LDA run on RuIr3O8 [R-3] (remark: doubtful) finished: DOS near EF (about ±0.4 eV) = 0.603 states/eV per atom
LDA run on gray arsenic, uniaxial [1-100] strain of +2.4% finished: V/N = 20.7 Å³ per atom; vs lab value: unstrained As (R-3m): volume 21.53 Å³/atom (diffraction)
PET-OMat-S (machine-learned potential) run on MoReTe4, sheet finished: formation energy from the elements = -0.07 eV/atom
r²SCAN run on InGaAl2As2Sb2 [Pm], -2.4% biaxial strain in the (001) plane finished: cell length a = 7.200 Å, length of lattice vector b = 4.156 Å, lattice constant c = 7.471 Å, density ρ = 4.952 g/cm^3, average nearest-neighbor distance ⟨dNN⟩ = 2.534 Å, d_min(Al–first shell) = 2.495 Å
PBE run on CoMgO2 [R3m] (remark: not the ground state) finished: V/N = 11.9 Å³ per atom
PET-OMat-S (machine-learned potential) run on PtPdGeSi [Pmn21] (remark: without LO-TO splitting) finished: highest phonon wavenumber at q = 0 (without LO–TO splitting) = 354 cm-1
PBEsol run on CdH3Zr [Cmcm] finished: density ρ = 6.211 g/cm^3, average nearest-neighbor distance ⟨dNN⟩ = 1.953 Å, cell length a = 3.404 Å, length of lattice vector b = 11.99 Å, lattice constant c = 5.414 Å, ⟨dNN⟩ (Cd site, 4-fold coordination) = 2.351 Å
PBEsol run on ordered Hf0.5Zr0.5N [P4/mmm], -3% isotropic strain within the (001) plane finished: V/N = 11.0 Å³ per atom
LDA run on CN2Nb2Ta [C2] finished: formation energy from the elements = -1.16 eV/atom
PBE run on Hg4InSr2Tl [R-3m], uniaxial [0001] strain of -3.6% finished: V/N = 28.4 Å³ per atom
PBE+D4 run on Br3KNa [R-3c] finished: V/N = 32.3 Å³ per atom
LDA run on Pb4SSeTe2 [P4/mmm] finished: V/N = 30.1 Å³ per atom